DFT results

Calculations on trigonal lanthanum lutetium oxide in P3m1, #156 (uniaxial [112̄0] strain of +0.75%) with PBEsol yield a V/N of 14.3 Å³ per atom.

Calculations on rhombohedral V₄W₃ in R3̄m, #166 with MACE-MPA-0 (machine-learned potential) yield a V/N of 14.6 Å³ per atom.

With SG4, we obtain for indium antimonide a V/N of 34.6 Å³ per atom. Experimentally, it has a volume of 33.98 Å³/atom (diffraction).

With PBEsol, we obtain for tetragonal CoMoPt₆ in P4/mmm, #123 (remark: not the ground state) a V/N of 14.5 Å³ per atom.

Calculations on tetragonal AsGeNb in P4/nmm, #129 with SevenNet-l3i5 (machine-learned potential) yield a V/N of 17.4 Å³ per atom.

With r2SCAN, we obtain for tetragonal AgHfTi in I4mm, #107 a V/N of 18.7 Å³ per atom.

Calculations on Sr2Zn3Ga4Si in P-4m2 with r2SCAN yield a V/N of 20.1 Å³ per atom.

With LDA, we obtain for orthorhombic carbon dioxide in Cmce, #64 (pressurized to 1 GPa) a V/N of 11.0 Å³ per atom. When CO2 (Pa-3) at ambient pressure is measured, the volume is 14.82 Å³/atom (150 K, diffraction).

With PBEsol, we obtain for CdTlN3O6 in R3 a V/N of 13.9 Å³ per atom. In the lab, CdTlN3O6 (R3) shows a volume of 14.07 Å³/atom (diffraction).

Calculations on rhombohedral C₃N₄Ti₅Zr₂ in R3m, #160 (biaxially strained by +1.2% in the (0001) plane) with PBEsol yield a V/N of 10.5 Å³ per atom.

With PBEsol, we obtain for monoclinic Ga₄InN₄Sb in Cm, #8 a V/N of 14.6 Å³ per atom.

With r²SCAN+rVV10, we obtain for trigonal cobalt(III) chloride in P3̄1m, #162 a V/N of 20.1 Å³ per atom.

With r²SCAN+SOC, we obtain for CdWN2 in P63/mmc a V/N of 11.3 Å³ per atom.

Calculations on trigonal Al₂B₆N₅P₃ in P3m1, #156 (uniaxial [11̄00] strain of -2%) with GFN1-xTB (tight binding) yield a V/N of 9.6 Å³ per atom.

With PBEsol, we obtain for cubic HgIr₇ in Fm3̄m, #225 (biaxially strained by -1% in the (111) plane) a V/N of 14.5 Å³ per atom.

Calculations on orthorhombic InO₇ScSi₂ in Imma, #74 (biaxially strained by -3% in the (001) plane) with r2SCAN yield a V/N of 9.0 Å³ per atom.

With LDA, we obtain for monoclinic BrMgSbTe₂ in C2/m, #12 a V/N of 29.8 Å³ per atom.

With PET-OMat-S (machine-learned potential), we obtain for cubic vanadium dioxide in Fm3̄m, #225 a V/N of 9.2 Å³ per atom. In experiments on VO2 (P21/c), the volume is 9.84 Å³/atom (diffraction).

With vdW-DF2, we obtain for trigonal AgCuF₆ in P312, #149 a V/N of 13.0 Å³ per atom.

Calculations on orthorhombic GaInO₃ in Cmc2₁, #36 (biaxially strained by +2% in the (010) plane) with r²SCAN+D3(BJ) yield a V/N of 12.5 Å³ per atom. Experiment gives unstrained GaInO3 (P63/mmc) a volume of 11.42 Å³/atom (diffraction).

With PET-OMAD-S (machine-learned potential), we obtain for rhombohedral Al₂As₂In₃Sb₃ in R3m, #160 (biaxially strained by -3% in the (0001) plane) a V/N of 28.5 Å³ per atom.

With PET-OMAD-S (machine-learned potential), we obtain for rhombohedral AuPd in R3̄m, #166 (biaxially strained by -1.5% in the (112̄0) plane) a V/N of 15.5 Å³ per atom.

Calculations on TiPdAu in I4mm (-2% uniaxial strain along [110]) with PBEsol yield a V/N of 15.6 Å³ per atom.

With HSE06, we obtain for Sn4B2TeSe in P-6m2 a V/N of 20.4 Å³ per atom.

Calculations on monoclinic AsS₄Sc₄ in C2/m, #12 (uniaxial [100] strain of +4.5%) with PBEsol yield a V/N of 20.1 Å³ per atom.

With BEEF-vdW, we obtain for hexagonal GeNi₃Se₂ in P6₃/mmc, #194 a V/N of 17.2 Å³ per atom.

With HISS, we obtain for hexagonal CoFe₆Pt in P6̄m2, #187 (remark: not the ground state) a V/N of 13.9 Å³ per atom.

With r²SCAN+D3(BJ), we obtain for As4Se3 in R-3m a V/N of 22.8 Å³ per atom.

Calculations on triclinic C₉H₈BrNO₂ in P1̄, #2 (pressurized to 4 GPa) with MACE-MPA-0+D3(BJ) (machine-learned potential) (remark: doubtful: it relaxed to a cell whose proportions differ from the given one's by over 8%) yield a V/N of 9.3 Å³ per atom. In the lab, C9H8BrNO2 (P-1) at ambient pressure shows a volume of 11.08 Å³/atom (296 K, diffraction).

Calculations on tetragonal RhTi₈ in I4/mmm, #139 (pressurized to 12 GPa) with PET-OMAD-S (machine-learned potential) yield a V/N of 14.4 Å³ per atom.

With MACE-MPA-0 (machine-learned potential), we obtain for orthorhombic IrPt₂Ru₃Sn₃Ti₃ in Imm2, #44 (uniaxial [100] strain of +2.25%) a V/N of 16.0 Å³ per atom.

With r2SCAN, we obtain for Gd2S3-type yttria (pressurized to 7.5 GPa) a V/N of 12.3 Å³ per atom. Experimentally, Y2O3 (Ia-3) at ambient pressure has a volume of 14.81 Å³/atom (diffraction).